Computed values

## Hg2CuBS4 in No. 82
HSE06 results
calculated band-gap energy: 1.33 eV

## beta-magnesium molybdate
HSE06 results
calculated band-gap energy: 5.20 eV
measured: band gap = 4.97 eV (single crystal, optical absorption edge)

## zinc diarsenide in No. 14
HSE06 results
calculated band-gap energy: 0.94 eV
measured: band gap = 1.05 eV (monoclinic, exciton optical spectroscopy)

## ordered CdSiAs0.5P1.5 in No. 5
G0W0 with spin-orbit coupling results
calculated band-gap energy: 2.02 eV